Simulation summary

Task: estimate the r2SCAN+rVV10 result for triclinic C12H8CuN4O2 (space group #2).
Answer: hole mass mh at 5 degrees from [011] 6.9 mₑ and hole effective mass at 4° from the a* axis 45 mₑ

Q: What does hybrid DFT (HSE06) give for hexagonal platinum ditelluride (space group #186)?
A: The calculated band gap with SOC is 0.00 eV.
In experiments on PtTe2 (layered 1T, P-3m1), the band gap is 0.5 eV (monolayer, scanning tunneling spectroscopy).

Task: estimate the DFT (r2SCAN) result for rhombohedral K2Na3Pb (space group #166).
Answer: daylight transmittance of a 10 nm film 47 %, width of the photon-energy range with hyperbolic dispersion 0.01 eV and avg. Im ε_inter for λ from 800 to 2500 nm 19

Task: estimate the r2SCAN+U+rVV10 result for rhombohedral HgMnI2 (space group #166).
Answer: ΔEf -0.6 eV per atom

Task: estimate the r2SCAN+U result for triclinic Rb2TlNp2O7 (space group #2).
Answer: energy above the convex hull 42 meV/atom and density 7.50 g/cm^3

Task: estimate the hybrid DFT (HSE06) result for triclinic C7H7N3OS (space group #2).
Answer: calculated minimum vertical gap between the valence and conduction bands 3.72 eV and calculated band gap with SOC 3.72 eV

Q: What does r2SCAN+rVV10 give for YbAgBi (space group P63mc)?
A: The average volume per atom is 25 Å³ per atom.

Q: What does DFT (r2SCAN) give for orthorhombic RuPt2 (space group #71)?
A: The 4d-projected electron count per Ru site in the occupied bands is 7.1, the band center ε_4d − EF of occupied Ru states is -2.95 eV, the 5d-projected electron count per Pt site in the occupied bands is 8.9 and the band center ε_5d − EF of occupied Pt states is -3.91 eV.

Task: estimate the DFT (r2SCAN) result for orthorhombic La5Y3 (space group #65).
Answer: mean Bader charge on lanthanum atoms -0.05 e and mean Bader charge on yttrium atoms 0.08 e

Q: What does DFT (r2SCAN) give for Sc3NiPt2 (space group P-3m1)?
A: The average volume per atom is 17 Å³ per atom.

Task: estimate the DFT (r2SCAN) result for kirchhoffite (CsSi2BO6).
Answer: electronic band gap at the r2SCAN level without SOC 6.05 eV

Task: estimate the DFT (r2SCAN) result for orthorhombic ScPd2In3 (space group #26).
Answer: bulk modulus 98 GPa